DFT results

WMoO6 (space group Pmm2) was studied in PET-OMat-S (machine-learned potential), where its min. optical phonon freq. at Γ (imag. as negative) equals -278.2 cm⁻¹.

Within r2SCAN, a 2D sheet of WPI (-1.5% in-plane biaxial strain) (remark: without LO-TO splitting) is found to have a highest phonon wavenumber at q = 0 (without LO–TO splitting) of 307 cm⁻¹.

1T-PtSe2 (space group P-3m1) was studied in LDA (remark: without LO-TO splitting), where its highest phonon wavenumber at q = 0 (without LO–TO splitting) equals 221 cm⁻¹.

Within PBE, orthorhombic Mg2AuIn (space group Pmm2) (under biaxial strain of +2% in the (010) plane) is found to have a d_max from In to its first coordination shell of 3.530 Å and a perpendicular strain ε_⊥ along the (010) normal of -1.334 %.

monoclinic InGa4AlN6 (space group Cm) (under biaxial strain of +1% in the (010) plane) was studied in PBEsol, where its d_max from Ga to its first coordination shell equals 2.018 Å and its perpendicular strain ε_⊥ along the (010) normal equals -0.637 %.

orthorhombic Hf3ZrO8 (space group Pmm2) was studied in HSE06, where its calculated band gap equals 6.07 eV.

Within BLYP, rhombohedral In6As (space group R-3m) is found to have a density of states N(E) averaged over approximately E_F ± 0.4 eV of 0.547 states/eV per atom.

Experimentally, BaTiO3 (tetragonal, P4mm) has a band gap of 3.3 eV. Within GW (G0W0@PBE), orthorhombic perovskite BTO is found to have a calculated band gap of 3.72 eV.

GaAlO3 (space group R3c) (+2.4% uniaxial strain along [0001]) was studied in MACE-MPA-0 (machine-learned potential), where its strain energy equals 5.177 meV per atom and its uniaxial normal stress (compression negative) equals 7.449 GPa.

Within PBE, rhombohedral LaBiCr2O6 (space group R3) (external pressure of 5 GPa) is found to have a magnetic moment of 0.00 μ_B/atom.

tetragonal Ba3SnTi2O9 (space group P4/mmm) (external pressure of 16 GPa) was studied in PBE, where its unit-cell parameter a equals 3.962 Å, its c equals 11.85 Å, its volumetric mass density equals 6.877 g/cm3, its average nearest-neighbor distance equals 2.120 Å, its minimum first-shell distance around Ba equals 2.770 Å and its d_max from Ba to its first coordination shell equals 2.852 Å.

When unstrained ErSb (NaCl type) is measured, the ordered moment is 7 μB (for Er, low temperature, neutron diffraction). Within WC, cubic erbium antimonide (space group Fm-3m) (at the lattice parameters of ErAs) is found to have a maximum site-projected spin moment of 2.594 Bohr magnetons.

Experiment gives GaP (F-43m) a shear modulus of 56.5 GPa, a Young's modulus of 142 GPa, a C11 of 140.5 GPa (cubic), a C12 of 62.03 GPa, a C44 of 70.3 GPa (cubic) and a Poisson's ratio of 0.31 (single crystal). gallium(III) phosphide was studied in GFN1-xTB (tight binding), where its isotropic shear modulus μ (Hill approximation) equals 39.55 GPa, its E_Hill equals 99.54 GPa, its elastic stiffness constant C11 equals 105.5 GPa, its elastic stiffness constant C12 equals 50.17 GPa, its elastic stiffness constant C44 equals 50.25 GPa and its ν (Hill average) equals 0.258.

Within RPBE, ScBi2GaO6 (space group R3) (on the lattice of ScBi2AlO6) is found to have a calculated band gap of 3.08 eV.

Within r2SCAN, monoclinic Sc4InAlN6 (space group C2/m) (uniaxially strained by -2% along [001]) is found to have a static ε_r of 42.4.

Within MACE-MPA-0+D3(BJ) (machine-learned potential), trigonal GeSSe (space group P3m1) is found to have an elastic stiffness constant C44 of 6.92 GPa and a ν (Hill average) of 0.311.

triclinic NaH2P3O9 (space group P-1) was studied in LAK (remark: doubtful: it includes the strain energy of another functional's geometry), where its E_form equals -2.07 eV per atom.

Within PBEsol, cubic perovskite caesium cadmium chloride ((001) in-plane biaxial strain of +3%, no out-of-plane cell relaxation) is found to have an average nearest-neighbor distance of 2.863 Å, a minimum first-shell distance around Cl of 2.604 Å and a d_max from Cl to its first coordination shell of 2.683 Å.

As measured, ScN (Fm-3m) has a bulk modulus of 221 GPa (powder, synchrotron XRD in a diamond anvil cell to 53.9 GPa). ScN (space group P63mc) (on the lattice of InN) was studied in PET-OMat-S (machine-learned potential), where its B_0 equals 97 GPa.

Within PET-OMat-S (machine-learned potential), Au3Zn (space group Pm-3m) is found to have a B_0 of 125 GPa.

Within PBE, trigonal K3NaCr2O8 (uniaxially strained by -1% along [0001]) is found to have a calculated band gap of 2.92 eV.

Within PBEsol, orthorhombic PtNi2GeSi2 (space group Pmm2) (external pressure of 16 GPa) is found to have a cell volume per atom of 12.0 Å3/atom.

Within BLYP, a sheet of PbBr2 (+1.2% biaxial strain in its plane) is found to have a strain energy of 1.337 meV per atom and an average in-plane stress σ_2D (+ tensile, − compressive) of 0.227 N/m.

monoclinic Ti5NbN6 (space group C2/m) (under biaxial strain of -1.5% in the (001) plane) was studied in PBEsol, where its density of states N(E) averaged over approximately E_F ± 0.4 eV equals 0.404 states/eV per atom, its strain energy equals 8.781 meV per atom and its average in-plane stress (tensile positive) equals -10.04 GPa.

Within PBEsol, monoclinic Mg3ZnS4 (space group C2/m) ((010) in-plane biaxial strain of +2.4%, no out-of-plane cell relaxation) is found to have a hole effective mass (harmonic mean over directions) of 0.672 mₑ, a strain energy of 11.17 meV per atom and an average in-plane stress (tensile positive) of 4.295 GPa.

tetragonal InBP2 (space group P-4m2) was studied in revPBE, where its B_0 equals 86 GPa.

Within PBEsol, tetragonal GaAl6Sb7 (space group I-4m2) (under biaxial strain of +1% in the (001) plane) is found to have a cell volume per atom of 29.5 Å3/atom.

Within r2SCAN0, tetragonal Pb2HfTiO6 (space group P4mm) is found to have a calculated lowest direct bandgap of 4.198 eV.

Ti4Si3Ge (space group Pmmm) was studied in PET-OMat-S (machine-learned potential), where its ΔE relative to the Fmmm configuration equals -2.827 meV per atom.

Within PET-MAD-S 1.6 (machine-learned potential), Hg2ZnS2Se (space group Cm) is found to have a min. optical phonon freq. at Γ (imag. as negative) of 23.17 cm⁻¹.

CsAgO (space group I4/mmm) (started as I4/mmm) was studied in HSE06@PBE, where its calculated band gap equals 2.90 eV.

hexagonal chromium mononitride (space group P-6m2) (under biaxial strain of -1.2% in the (11-20) plane) was studied in AM05, where its density of states N(E) averaged over approximately E_F ± 0.2 eV equals 0.658 states/eV per atom, its mean Fermi velocity ⟨v_F⟩ equals 3.487 10⁵ m/s, its strain energy equals 7.153 meV per atom and its average in-plane stress (tensile positive) equals -12.19 GPa.